Simulation summary

Ce2Ni2Zn intermetallic (Immm), (101)-oriented surface / r2SCAN meta-GGA / γ_surf: 1.21 J/m^2
YCu3Te3 (R-3) / r2SCAN+rVV10 / modulus of elasticity in shear: 16 GPa / elastic modulus (E): 44 GPa
KMgAsO4 (Pc), no spin / r2SCAN meta-GGA / ΔE_f: -2.12 eV per atom
WFeLaCaO6 (P1) / r2SCAN+U / crystallographic density D_x: 6.84 g/cm^3 / decomposition energy (negative if stable): 51 meV per atom
ordered Mg0.25Hg0.75S (P-43m) / r2SCAN+rVV10 / crystallographic density D_x: 6.32 g/cm^3 / decomposition energy (negative if stable): 54 meV per atom / cohesive energy of the solid: 2.58 eV per atom
Mg3BN3 (P63/mmc) / HSE06 hybrid DFT / mean atomic volume: 12.4 A^3/atom [measured: volume 12.46 Å³/atom (diffraction)]
Pr3TlN (Pm-3m) / r2SCAN meta-GGA / modulus of elasticity in shear: 53 GPa / elastic modulus (E): 130 GPa
nickel germanide (Ni7Ge4) (Imm2), (121)-oriented surface, nonmagnetic calculation / r2SCAN meta-GGA / γ_surf: 1.60 J/m^2
scandium magnesium carbide (Sc3MgC) (Pm-3m) / r2SCAN meta-GGA / crystallographic density D_x: 2.91 g/cm^3 / decomposition energy (negative if stable): -27 meV per atom / cohesive energy of the solid: 4.68 eV per atom / electronic DOS g(E_F): 0.47 per eV per atom
iron cobalt boride (FeCo2B) (Pnma) / r2SCAN meta-GGA / net magnetization: 1.39 μB/atom
ErCo3Ni2 (P6/mmm) / r2SCAN meta-GGA / mean atomic volume: 13.4 A^3/atom
CdCu2GeS4 (I-42m), neutral vacant copper site / r2SCAN meta-GGA / total magnetic moment difference (cell with one vacancy minus perfect cell): 0.00 Bohr magnetons